According to G₀W₀@r²SCAN, intermetallic Ir₂AgGa in P4/mmm, no. 123 has an inelastic lifetime τ of 2 eV electrons in the G0W0 approximation of 5.6 fs, a single-shot GW inelastic MFP of excited electrons at 2 eV of 4.5 nm, a single-shot GW inelastic MFP of excited electrons at 5 eV of 2.3 nm, a G0W0 quasiparticle lifetime of holes 2 eV below the Fermi level of 2.6 fs and a G0W0 hole inelastic mean free path at 2 eV of 0.79 nm.
According to PBEsol, Y₄BS₃ in Cmmm, no. 65 has a modulus of rigidity (G) of 63 GPa and an E of 155 GPa.
According to HSE06, Cu₃PSe₄ in I4̄2m, no. 121 has a calculated minimum direct energy gap of 1.01 eV. In the lab, Cu3PSe4 (Pmn21) shows a band gap of 1.35 eV (optical band gap).
At the r²SCAN+U level, BaMnV₂O₈ (barium manganese vanadium oxide) in C2/m, no. 12 shows a ΔH_f of -2.50 eV per atom.
According to perturbation theory (r²SCAN), ZnAlSbTe in R3m has an ε_∞ used in AMSET of 9.0.
At the r²SCAN level, TaNb₃Ga₂C₂ (tantalum niobium gallium carbide) in P3m1, no. 156 shows a calculated band gap of 0.00 eV.
At the r²SCAN level, a (210) slab of SnSe₂ (tin selenide) in Fd3̄m, no. 227 shows a surface energy γ of 0.27 J/m².
According to r²SCAN, Pd₃Tl₂S₂ (palladium thallium sulfide) in R3̄m, no. 166 has a charge-current spin polarization P_j (majority spin positive) of 0.00 %, a smallest principal plasma frequency of 2.70 eV, a largest plasma energy ħω_p along any direction of 2.94 eV, a ρλ product of 24.9 10⁻¹⁶ Ω m², a ρλ figure of merit along the optimum axis of 24.2 10⁻¹⁶ Ω m² and a resistivity–mean free path product along the least favorable axis of 25.3 10⁻¹⁶ Ω m².
At the PBEsol level, HgSnAs₂ (mercury tin arsenide) in I4̄2d, no. 122 (temperature: 300, grain: 20) shows a four-phonon scattering fraction for heat-carrying phonons at 300 K (BTE, PBEsol) of 36.3 % and a phonon mean free path at 50% cumulative lattice thermal conductivity at 300 K (BTE, PBEsol) of 34.2 nm.
At the r²SCAN level, a (120) slab of Hf₂O (hafnium oxide) in Pnnm, no. 58 shows a surface energy γ of 1.93 J/m².
According to Boltzmann equation in the hybrid HSE06, MgHfN₂ (magnesium hafnium nitride) in I4₁/amd, no. 141 (temperature: 300) has an average lattice thermal conductivity at 300 K from the Boltzmann transport equation (HSE06) of 15.33 W m-1 K-1, a lattice contribution to the thermal conductivity at 300 K, minimized over direction (Boltzmann equation, HSE06 hybrid functional) of 13.86 W m-1 K-1, a max-to-min anisotropy ratio of the phonon thermal conductivity at 300 K from HSE06 BTE calculations of 1.16, a HSE06-BTE average phonon linewidth normalized by frequency at 300 K of 1.59 % and a relative coherence contribution to the lattice thermal conductivity at 300 K (BTE, HSE06) of 1.96 %.
According to r²SCAN+U, CuV₂O₆ (copper vanadium oxide) in P1̄, no. 2 has a highest Γ-point phonon frequency without LO–TO splitting of 972 1/cm, a strongest IR peak intensity normalized to the sum of all IR intensities of 34 %, an integrated intensity of the strongest infrared band of 3488 km/mol per formula unit, a volume-normalized sum of all IR mode intensities of 93.22 km/mol per Å³ and a strongest IR peak wavenumber of 505 1/cm.
According to r²SCAN, Gd7Ni2Te2 in Imm2 (remark: without scattering by electrons or spins; metallic, and in good metals electrons carry most of the heat; the lattice part leaves out scattering by electrons, so may be too high) has a lattice thermal conductivity along the a axis at 300 K from the Boltzmann transport equation with r2SCAN of 1.91 W m-1 K-1, a b-axis lattice thermal conductivity at 300 K from the Boltzmann transport equation with r2SCAN of 1.39 W m-1 K-1, a lattice contribution to the c-axis thermal conductivity at 300 K from Boltzmann transport theory at the r2SCAN level of 1.30 W m-1 K-1, an isotope-pure κ_ph at T = 300 K, averaged over directions (BTE, r2SCAN) of 1.55 W m-1 K-1 and a highest principal lattice thermal conductivity (LTC) at 300 K from an r2SCAN phonon BTE calculation of 1.91 W m-1 K-1.
According to r²SCAN+rVV10, harmonic, Sn₂Zn₂Sb₃As in C2, no. 5 has a one-dimensional root-mean-square displacement of antimony at 298 K from dispersion-corrected r2SCAN of 0.111 Å.
According to HSE06, La2AgP2O in C2/m has a calculated band gap of 0.60 eV.
At the a fit to the RPA's screening (on r²SCAN's bands) level, Al₈BiP₇ (aluminum bismuth phosphide) in F4̄3m, no. 216 shows a range-separation parameter of 1.20 Å⁻¹.
At the r²SCAN, for one domain at 0 K level, LiNbO3-type SnZnO₃ in R3c, no. 161 shows an absolute value of the piezoelectric charge constant d_33 along the c axis of 0.4 pC/N.
According to r²SCAN+rVV10, PaC (protactinium carbide) in Fm3̄m, no. 225 has an average volume per atom of 16.3 Å^3/atom.
At the Boltzmann equation in r²SCAN, with Sr's mass set to 40.1 level, SrCd₂O₃ (strontium cadmium oxide) in Cmcm, no. 63 (temperature: 300, mass of: Sr, mass: 40.1) shows a r2SCAN Boltzmann-transport lattice thermal conductivity κ_lat at 300 K, averaged over x, y and z, with the mass of one element artificially changed of 4.91 W m-1 K-1, a maximum directional κ_L at 300 K from the r2SCAN phonon Boltzmann transport equation with one element's mass modified of 8.14 W m-1 K-1, a r2SCAN BTE phonon thermal conductivity κ_ph in the direction of poorest heat conduction at 300 K, with one element assigned a different mass of 3.17 W m-1 K-1, a ratio of κ_ph along the most conductive direction to that along the least conductive at 300 K with one element assigned a different mass (Boltzmann transport, r²SCAN meta-GGA) of 2.57, an isotopically pure average lattice thermal conductivity at 300 K (r2SCAN, BTE, one element's mass changed) of 4.94 W m-1 K-1 and a r²SCAN BTE mode-averaged phonon linewidth normalized by frequency at 300 K with mass substitution on one element of 6.14 %.
According to r²SCAN, spinel Ga₂ZnO₄ has a lattice thermal conductivity along the a axis at 300 K from the Boltzmann transport equation with r2SCAN of 23.68 W m-1 K-1, a b-axis lattice thermal conductivity at 300 K from the Boltzmann transport equation with r2SCAN of 23.68 W m-1 K-1, a lattice contribution to the c-axis thermal conductivity at 300 K from Boltzmann transport theory at the r2SCAN level of 23.68 W m-1 K-1, a phonon mean-free-path at a normalised accumulated thermal conductivity of 0.5 at 300 K (Peierls–Boltzmann equation, r²SCAN) of 182.7 nm, an isotope-pure κ_ph at T = 300 K, averaged over directions (BTE, r2SCAN) of 24.06 W m-1 K-1 and a four-phonon contribution to the total scattering rate of heat-carrying phonons at 300 K (BTE, r2SCAN) of 4.6 %. Experimentally, it has a thermal conductivity of 22.1 W/(m K) (single crystal, 295 K, laser flash diffusivity).
According to Boltzmann equation in r²SCAN, with Hg's mass set to 65.4, HgZn₃Te₄ (mercury zinc telluride) in I4̄2m, no. 121 (temperature: 300, mass of: Hg, mass: 65.4) has a r2SCAN Boltzmann-transport lattice thermal conductivity κ_lat at 300 K, averaged over x, y and z, with the mass of one element artificially changed of 6.06 W m-1 K-1, a maximum directional κ_L at 300 K from the r2SCAN phonon Boltzmann transport equation with one element's mass modified of 6.21 W m-1 K-1, a r2SCAN BTE phonon thermal conductivity κ_ph in the direction of poorest heat conduction at 300 K, with one element assigned a different mass of 5.75 W m-1 K-1, a ratio of κ_ph along the most conductive direction to that along the least conductive at 300 K with one element assigned a different mass (Boltzmann transport, r²SCAN meta-GGA) of 1.08, an isotopically pure average lattice thermal conductivity at 300 K (r2SCAN, BTE, one element's mass changed) of 6.15 W m-1 K-1 and a r²SCAN BTE mode-averaged phonon linewidth normalized by frequency at 300 K with mass substitution on one element of 1.52 %.
According to Boltzmann equation in PET-MAD, on a structure that the potential relaxed and DFT didn't, CaGeN in P4/nmm, no. 129 (temperature: 300) (remark: without scattering by electrons; metallic, and in good metals electrons carry most of the heat; the lattice part leaves out scattering by electrons, so may be too high) has a κ_L along b at 300 K (BTE, MLIP) of 6.43 W m-1 K-1 and a lattice thermal conductivity along the c axis at 300 K (BTE, MLIP) of 6.31 W m-1 K-1.
According to AMSET without the carriers' screening of phonons (r²SCAN's bands fitted to HSE06's, with spin-orbit coupling), Mg₄CdSe₅ (magnesium cadmium selenide) in Cmc2₁, no. 36 (temperature: 900, bands: hse06, carriers: electrons, doping: 19) has an n-type Seebeck coefficient S (10¹⁹ cm⁻³, 900 K, AMSET) of -244 μV K⁻¹, an AMSET-calculated power factor (PF) at 900 K, maximised over electron concentration of 3.6 μW/(cm K²), a maximum n-type power factor along the best axis at 900 K (AMSET) of 3.8 μW/(cm K²), an n-type power factor anisotropy at 900 K (AMSET, best-axis peak over worst-axis value at the same doping) of 1.1 and a zT_max (n-type, 900 K, assumed κ_lat) of 0.26.
At the HSE06 level, AgCd₂GaTe₄ (silver cadmium gallium telluride) in Cm, no. 8 shows a calculated band gap of 0.39 eV.